DFT results

With MACE-MPA-0 (machine-learned potential), we obtain for SnSi5 in Imm2, #44 a mean atomic volume of 22.8 Å³/atom.
Calculations on MoSbBr in P-6m2, #187 (at 3 gigapascals) with r2SCAN+rVV10 yield a density of electronic states g(E) within roughly 0.2 eV on either side of the Fermi level of 0.864 states/eV per atom.
Calculations on Al3P2As in P3m1, #156 with MACE-MPA-0+D3(BJ) (machine-learned potential) yield a mean atomic volume of 20.9 Å³/atom.
Calculations on AlRbPBr in Cc, #9 (+1.5% isotropic strain within the (100) plane) with PET-MAD-S 1.6 (machine-learned potential) yield a mean atomic volume of 32.8 Å³/atom.
With DFT (LDA), we obtain for ZnCu3PdV3 in P4mm, #99 a heat of formation of -0.04 eV/atom.
Calculations on In4PAs2Sb in R3m, #160 (-0.75% isotropic strain within the (0001) plane) with DFT-PBE yield a computed band gap of 0.00 eV.
Calculations on T′-lanthanum cuprate in I4/mmm, #139 ([100], [001] shear strain component = +2.25%) with DFT-PBEsol yield a computed band gap of 0.00 eV.
Measurements on RbCl (Fm-3m) find a shear modulus of 7.63 GPa, a Young's modulus of 21 GPa (cubic, polycrystal, 293 K), a C11 of 36.45 GPa (rock salt, single crystal), a C12 of 6.2 GPa (single crystal, 300 K) and a C44 of 4.7 GPa (single crystal, 300 K). Calculations on rock-salt rubidium chloride with r2SCAN+rVV10 yield an arithmetic mean of the Voigt and Reuss shear moduli of 8.70 GPa, a Young's modulus (Voigt–Reuss–Hill average) of 22.69 GPa, a second-order elastic constant C11 of 47.32 GPa, a second-order elastic constant C12 of 5.23 GPa and a second-order elastic constant C44 of 4.35 GPa.
In experiments on H2NiO2 (hexagonal, P-3m1) at ambient pressure, a = 3.12 Å. In experiments on H2NiO2 (β, P-3m1) at ambient pressure, the density is 3850 kg/m³. With r2SCAN+rVV10, we obtain for H2NiO2 in P-3m1 (at 1 GPa) a unit-cell parameter a of 3.106 angstrom, a lattice constant c of 4.389 angstrom, a ρ_calc of 4.197 g/cm³, an average nearest-neighbor distance of 1.186 angstrom, a minimum distance from Ni to its nearest neighbors of 2.057 angstrom and a longest Ni–X distance (X = first-shell neighbor) of 2.057 angstrom.
Calculations on CoW in Pm-3m, #221 with DFT-PBEsol yield a ρ_calc of 15.48 g/cm³, an average nearest-neighbor distance of 2.567 angstrom, a unit-cell parameter a of 2.964 angstrom and an average distance from the W site to its 8 nearest neighbors of 2.567 angstrom.
With DFT-PBEsol, we obtain for Li4Cl3Br in C2/m, #12 a computed lowest direct band-gap energy E_dir of 5.497 eV.
Calculations on AuBi2 in Fm-3m (on the lattice of AuIn2) with DFT-PBE yield a second-order elastic constant C44 of 2.58 GPa, a VRH Poisson's ratio of 0.474, a longitudinal wave velocity of the polycrystalline aggregate of 3.318 km/s, a vt (polycrystal) of 0.739 km/s and a Debye characteristic temperature from elastic data of 86.00 K.
With DFT-PBEsol, we obtain for NbSrO3 in Pm-3m, #221 a lowest ω_opt(Γ) (< 0 if imaginary) of 88.37 1/cm.
Calculations on Ga4NiFeLa2 in Amm2, #38 with DFT-PBE yield a mean atomic volume of 20.3 Å³/atom.
Calculations on MnFe4Co2 in Fmm2 with MACE-MPA-0 (machine-learned potential) yield a bulk modulus of 175 GPa.
Calculations on an ultrathin sheet of Ga2Bi2As3Br3 (keeping the Bi2In2As3Br3 lattice) with r2SCAN+rVV10 (remark: doubtful) yield an electron affinity of 5.06 eV.